Simulation summary

When Cd1 Cu4 Er1 (space group F-43m) is calculated with r2SCAN, the photon-energy span of the hyperbolic band is 0.00 eV, the C*_ab is 11, the lightness index L* is 85, the a* (redness/greenness) is 0.00, the b* value is 11 and the lowest plasma energy ħω_p over all polarisations is 4.80 eV. When chalcopyrite MgSiP2 (space group I-42d) is calculated with r2SCAN, the volumetric mass density is 2.28 g/cm^3, the signed distance to the hull of all other phases (positive above) is -76 meV/atom and the cohesive energy is 3.82 eV atom⁻¹. Experimentally, it has a density of 2.3 g/cm³ (chalcopyrite, 298 K, X-ray). When M'-type yttrium tantalate is calculated with HSE06, the calculated smallest valence-to-conduction band separation at the same k-point is 6.11 eV. In the lab, YTaO4 (C2/c) shows a band gap of 5.0 eV (transmittance). We ran r²SCAN, with independent particles on Mn2 Pd9 Ta1 (space group I4/mmm) and found that its film extinction coefficient at 365 nm is 3.41 and its index of refraction of the film at 365 nm is 2.38. We ran PBEsol on LaCo5Ge3 (space group Cmcm) (compare: mixture) and found that its V_PBEsol is 14.34 Å3/atom, its E_form at the PBEsol level is -0.378 eV atom⁻¹ and its maximum local magnetic moment (PBEsol) is 0.73 Bohr magnetons. When Re3Co (space group P63/mmc) is calculated with r2SCAN, the bulk modulus K is 354 GPa. When 2H-tin(IV) sulfide is calculated with r²SCAN+rVV10, without spin-orbit coupling, over all directions, the electron band mass is 0.46 m_0. We ran r²SCAN+rVV10 on the Bi3 Cs1 Se5(101) surface (space group Pnma) and found that its surface formation energy is 0.37 J/m^2. When tetrapalladium sulfide (space group P-421c) is calculated with r2SCAN, the calculated band gap is 0.00 eV. When Al2 Bi1 P1 (space group I-42d) is calculated with AMSET without the carriers' screening of phonons (r²SCAN's bands fitted to HSE06's, with spin-orbit coupling), the electron mobility at 900 K (AMSET) is 78 cm²/(V s), the AMSET power factor at 900 K and optimal electron doping is 40.1 μW/(cm K²), the thermoelectric power from AMSET for 10¹⁹ electrons/cm³ at 900 K is -401 μV/K, the maximum figure of merit zT under electron doping at 900 K using an assumed lattice thermal conductivity is 1.58, the AMSET electron mobility along the second-best axis at 900 K is 96 cm²/(V s) and the 1/τ_POP (electrons, pure crystal, 900 K) is 50.1 per ps. When UPu6O12 (space group R-3) is calculated with r2SCAN, the average volume per atom is 15.2 Å3/atom. We ran Boltzmann equation in the hybrid HSE06 on Bi2 Cl1 La1 O4 (space group P4/mmm) (temperature: 300) and found that its average lattice thermal conductivity at 300 K from the Boltzmann transport equation (HSE06) is 3.64 W/(m K), its lowest principal lattice thermal conductivity (LTC) at 300 K from an HSE06 phonon BTE calculation is 0.71 W/(m K), its max/min LTC anisotropy at 300 K (DFT-HSE06 + BTE) is 7.17, its mode-averaged relative phonon linewidth ⟨Γ/ω⟩ (HSE06 + BTE, 300 K) is 4.50 % and its HSE06 BTE fraction of phonon thermal conductivity arising from intermode tunneling at 300 K is 6.85 %. We ran HSE06 on Dy2Zr2O7 (space group Fd-3m) (remark: 4f levels left out) and found that its calculated band gap is 4.41 eV. When Ag1 Cu1 Hg1 S4 Sn1 (space group I-4) (temperature: 300) is calculated with HSE06, the κ_L along the highest-κ_L direction (BTE, HSE06, 300 K) is 1.53 W/(m K), the mean phonon thermal conductivity κ_ph at 300 K for isotopically pure material (Boltzmann transport, HSE06) is 1.45 W/(m K), the τ_4ph⁻¹/τ_tot⁻¹ for heat-carrying phonons at T = 300 K (HSE06, Boltzmann equation) is 28.2 %, the phonon mean free path at 50% cumulative lattice thermal conductivity at 300 K (BTE, HSE06) is 55.5 nm, the 300 K lattice thermal conductivity (LTC) along a from the Peierls–Boltzmann equation using HSE06 is 1.53 W/(m K) and the κ_lat along the b axis at 300 K from the phonon Boltzmann equation in HSE06 is 1.53 W/(m K). We ran r2SCAN on the (103) surface of LiGeSbTe3 (space group Imm2) and found that its surface formation energy is 0.17 J/m^2. When Fe1 Mn1 O6 Y2 (space group P21/c) (start: r²SCAN+U) is calculated with G0W0@r²SCAN+U, the E_g (G₀W₀ on r²SCAN+U) is 2.19 eV, the minimum spin-conserving direct band gap (G0W0 on r2SCAN+U) is 2.45 eV, the conduction band edge spin splitting (G0W0 on r2SCAN+U) is 0.00 eV and the quasiparticle spin splitting of the VB edge in r²SCAN+U-based G_0W_0 is 0.00 eV.